First-principles data

Within r²SCAN, Ti$_3$CoRh$_2$ (P4/mmm) is found to have a mass density of 7.908 g cm⁻³ and an average nearest-neighbour interatomic distance of 2.631 angstrom.
Within r²SCAN, HgZnSe$_2$ (Pna2$_1$) is found to have a mass density of 6.802 g cm⁻³, an average nearest-neighbour interatomic distance of 2.507 angstrom, an a-axis length of 7.206 angstrom, a lattice parameter b of 8.373 angstrom, a c-axis lattice parameter of 6.861 angstrom and a mean bond length at the Se site for 4-fold coordination of 2.566 angstrom.
SrCa$_2$Se$_3$ (P-3m1) was studied in r²SCAN, where its mass density equals 4.048 g cm⁻³, its average nearest-neighbour interatomic distance equals 3.007 angstrom, its a-axis length equals 4.276 angstrom, its c-axis lattice parameter equals 10.48 angstrom and its average Se-site bond length (6 nearest neighbors) equals 3.025 angstrom.
Zr2Ta2Cu (I4/mmm) was studied in r²SCAN, where its mass density equals 10.76 g cm⁻³, its average nearest-neighbour interatomic distance equals 2.843 angstrom, its a-axis length equals 3.324 angstrom, its c-axis lattice parameter equals 16.99 angstrom and its average Cu-site bond length (8 nearest neighbors) equals 2.874 angstrom.
Within r²SCAN, Mg$_4$Se$_3$Te (R3m) is found to have a mass density of 3.418 g cm⁻³, an average nearest-neighbour interatomic distance of 2.598 angstrom, an a-axis length of 4.293 angstrom, a c-axis lattice parameter of 42.16 angstrom and an average Mg-site bond length (4 nearest neighbors) of 2.634 angstrom.
CaN$_6$ (Fddd) was studied in HSE, where its mass density equals 2.190 g cm⁻³, its average nearest-neighbour interatomic distance equals 1.362 angstrom, its a-axis length equals 5.922 angstrom, its lattice parameter b equals 11.09 angstrom, its c-axis lattice parameter equals 11.47 angstrom and its average Ca-site bond length (8 nearest neighbors) equals 2.586 angstrom. In experiments on CaN6 (Fddd), the density is 2.2 g/cm³ and a = 5.954, b = 11.036, c = 11.331 Å (single crystal, single-crystal X-ray diffraction, on the paper's own axes).
Within r²SCAN, CoIr$_5$ (P4/mmm) is found to have a mass density of 20.61 g cm⁻³, an average nearest-neighbour interatomic distance of 2.655 angstrom, an a-axis length of 2.705 angstrom, a c-axis lattice parameter of 11.23 angstrom and an average Ir-site bond length (12 nearest neighbors) of 2.696 angstrom.
Within r²SCAN, TiTaCr$_4$ (F-43m) ((110) biaxial strain, ε = +1%) is found to have a mass density of 8.910 g cm⁻³, an average nearest-neighbour interatomic distance of 2.555 angstrom, a shortest Ti–neighbor distance in the first coordination shell of 2.829 angstrom, a longest Ti–X distance (X = first-shell neighbor) of 2.996 angstrom and a (110) out-of-plane strain of -0.940 %.
Within r²SCAN, Ga4N2PAs (R3m) is found to have a mass density of 5.302 g cm⁻³, an average nearest-neighbour interatomic distance of 2.079 angstrom, an a-axis length of 3.554 angstrom, a c-axis lattice parameter of 35.46 angstrom and a first-shell ⟨d⟩ at the Ga site of 2.079 angstrom.
Within r²SCAN, LaZrCu$_2$Sb$_2$ (P-3m1) is found to have a mass density of 7.610 g cm⁻³, an average nearest-neighbour interatomic distance of 2.704 angstrom, an a-axis length of 4.275 angstrom, a c-axis lattice parameter of 8.281 angstrom and an average Cu-site bond length (7 nearest neighbors) of 2.817 angstrom.
NiSc2O (R3m) was studied in r²SCAN, where its mass density equals 4.929 g cm⁻³, its average nearest-neighbour interatomic distance equals 2.347 angstrom, its a-axis length equals 3.122 angstrom, its c-axis lattice parameter equals 19.71 angstrom and its average Ni-site bond length (12 nearest neighbors) equals 2.874 angstrom.
Within HSE, GaScInN$_3$ (P2/m) is found to have a mass density of 6.762 g cm⁻³, an average nearest-neighbour interatomic distance of 2.190 angstrom, an a-axis length of 5.474 angstrom, a lattice parameter b of 3.153 angstrom, a c-axis lattice parameter of 7.726 angstrom and a lattice parameter β (conventional cell) of 90.27 deg.
Within r²SCAN, Li$_2$PbGeTe$_4$ (I-42m) is found to have a mass density of 5.549 g cm⁻³, an average nearest-neighbour interatomic distance of 2.738 angstrom, an a-axis length of 7.428 angstrom, a c-axis lattice parameter of 8.722 angstrom and an average Te-site bond length (3 nearest neighbors) of 2.708 angstrom.
Within r²SCAN, Ga$_3$AlN$_2$As$_2$ (Cm) is found to have a mass density of 5.305 g cm⁻³, an average nearest-neighbour interatomic distance of 2.084 angstrom, an a-axis length of 13.07 angstrom, a lattice parameter b of 3.578 angstrom, a c-axis lattice parameter of 6.211 angstrom and a lattice parameter β (conventional cell) of 116.9 deg.
Within r²SCAN, Ti$_3$Sn (Pm-3n) is found to have a mass density of 6.098 g cm⁻³, an average nearest-neighbour interatomic distance of 2.691 angstrom, an a-axis length of 5.228 angstrom and an average Ti-site bond length (14 nearest neighbors) of 3.038 angstrom. Experiment gives Ti3Sn (P63/mmc) a density of 6 g/cm³.
GdAuZn$_2$Ga (I-4m2) was studied in GGA-PBEsol, where its mass density equals 10.03 g cm⁻³, its average nearest-neighbour interatomic distance equals 2.599 angstrom, its a-axis length equals 4.137 angstrom, its c-axis lattice parameter equals 10.73 angstrom and its average Gd-site bond length (16 nearest neighbors) equals 3.272 angstrom.
Within rVV10, YSBr (Pmmn) is found to have a mass density of 3.803 g cm⁻³, an average nearest-neighbour interatomic distance of 2.766 angstrom, an a-axis length of 4.095 angstrom, a lattice parameter b of 5.397 angstrom, a c-axis lattice parameter of 7.938 angstrom and an average Y-site bond length (6 nearest neighbors) of 2.776 angstrom. As measured, YSBr (Pmmn) has a density of 3.79 g/cm³ (FeOCl type, X-ray density).
MnCo$_5$Pt$_2$ (I4/mmm) was studied in GGA-PBEsol, where its mass density equals 12.92 g cm⁻³, its average nearest-neighbour interatomic distance equals 2.557 angstrom, its a-axis length equals 5.113 angstrom, its c-axis lattice parameter equals 7.272 angstrom, its mean bond length at the Co site for 12-fold coordination equals 2.561 angstrom and its mean bond length at the Mn site for 12-fold coordination equals 2.561 angstrom.
Within r²SCAN, Ba$_2$CuSi (R3m) is found to have a mass density of 4.101 g cm⁻³, an average nearest-neighbour interatomic distance of 2.925 angstrom, an a-axis length of 4.393 angstrom, a c-axis lattice parameter of 26.63 angstrom and an average Cu-site bond length (3 nearest neighbors) of 2.536 angstrom.
Na$_2$SrSnBr$_6$ (R3) was studied in r²SCAN, where its mass density equals 3.656 g cm⁻³, its average nearest-neighbour interatomic distance equals 2.942 angstrom, its a-axis length equals 7.544 angstrom, its c-axis lattice parameter equals 20.23 angstrom and its average Sr-site bond length (6 nearest neighbors) equals 3.063 angstrom.
Within r²SCAN, Ti$_4$SiSn (C2/m) is found to have a mass density of 5.576 g cm⁻³, an average nearest-neighbour interatomic distance of 2.752 angstrom, an a-axis length of 9.453 angstrom, a lattice parameter b of 3.232 angstrom, a c-axis lattice parameter of 7.106 angstrom and a lattice parameter β (conventional cell) of 111.9 deg.
KLiTe (P6$_3$/mmc) was studied in GGA-PBEsol, where its mass density equals 3.177 g cm⁻³, its average nearest-neighbour interatomic distance equals 3.021 angstrom, its a-axis length equals 4.733 angstrom, its c-axis lattice parameter equals 9.356 angstrom and its average Li-site bond length (3 nearest neighbors) equals 2.733 angstrom.
Within r²SCAN, Rb$_2$H$_2$Se (C2/c) is found to have a mass density of 3.210 g cm⁻³, an average nearest-neighbour interatomic distance of 2.311 angstrom, an a-axis length of 10.00 angstrom, a lattice parameter b of 5.697 angstrom, a c-axis lattice parameter of 9.787 angstrom and a lattice parameter β (conventional cell) of 110.8 deg.
Within GGA-PBEsol, Cs$_4$Ag$_2$CuAuTe$_4$ (Imm2) is found to have a mass density of 6.012 g cm⁻³, an average nearest-neighbour interatomic distance of 3.058 angstrom, an a-axis length of 4.669 angstrom, a lattice parameter b of 22.26 angstrom, a c-axis lattice parameter of 8.071 angstrom and a mean bond length at the Au site for 3-fold coordination of 2.766 angstrom.
LaNi2Al3 (P6/mmm) was studied in r²SCAN, where its mass density equals 5.557 g cm⁻³, its average nearest-neighbour interatomic distance equals 2.637 angstrom, its a-axis length equals 5.371 angstrom, its c-axis lattice parameter equals 4.034 angstrom and its average Ni-site bond length (6 nearest neighbors) equals 2.544 angstrom.
Within GGA-PBEsol, BaSr$_2$Ca$_3$Mg$_6$ (C2/m) is found to have a mass density of 2.402 g cm⁻³, an average nearest-neighbour interatomic distance of 3.491 angstrom, an a-axis length of 11.44 angstrom, a lattice parameter b of 8.160 angstrom, a c-axis lattice parameter of 9.084 angstrom and a lattice parameter β (conventional cell) of 109.4 deg.
V$_2$Pd$_5$Pt (I4/mmm) was studied in r²SCAN, where its mass density equals 11.79 g cm⁻³, its average nearest-neighbour interatomic distance equals 2.736 angstrom, its a-axis length equals 5.471 angstrom, its c-axis lattice parameter equals 7.805 angstrom, its mean bond length at the Pt site for 12-fold coordination equals 2.744 angstrom and its mean bond length at the Pd site for 12-fold coordination equals 2.744 angstrom.
NaCd$_2$GaSe$_4$ (I-4) was studied in r²SCAN, where its mass density equals 4.720 g cm⁻³, its average nearest-neighbour interatomic distance equals 2.527 angstrom, its a-axis length equals 6.003 angstrom, its c-axis lattice parameter equals 12.37 angstrom and its average Na-site bond length (4 nearest neighbors) equals 2.760 angstrom.
Within r²SCAN, MgCd$_2$ZnO$_4$ (Pmm2) is found to have a mass density of 5.661 g cm⁻³, an average nearest-neighbour interatomic distance of 2.034 angstrom, an a-axis length of 3.365 angstrom, a lattice parameter b of 6.719 angstrom, a c-axis lattice parameter of 4.910 angstrom and an average O-site bond length (4 nearest neighbors) of 2.086 angstrom.
Within r²SCAN, Mg$_2$CdZnO$_4$ (P-4m2) is found to have a mass density of 4.705 g cm⁻³, an average nearest-neighbour interatomic distance of 2.002 angstrom, an a-axis length of 3.307 angstrom, a c-axis lattice parameter of 9.372 angstrom and an average O-site bond length (4 nearest neighbors) of 2.030 angstrom.
Within r²SCAN, VCrIr$_3$Fe$_3$ (P-6m2) (remark: doubtful) is found to have a mass density of 13.28 g cm⁻³, an average nearest-neighbour interatomic distance of 2.630 angstrom, an a-axis length of 5.359 angstrom, a c-axis lattice parameter of 4.260 angstrom and an average Fe-site bond length (12 nearest neighbors) of 2.654 angstrom.
Within r²SCAN, Sb$_4$AlN$_5$ (I-4m2) is found to have a mass density of 5.759 g cm⁻³, an average nearest-neighbour interatomic distance of 2.035 angstrom, an a-axis length of 3.256 angstrom, a c-axis lattice parameter of 31.77 angstrom and an average Sb-site bond length (4 nearest neighbors) of 2.413 angstrom.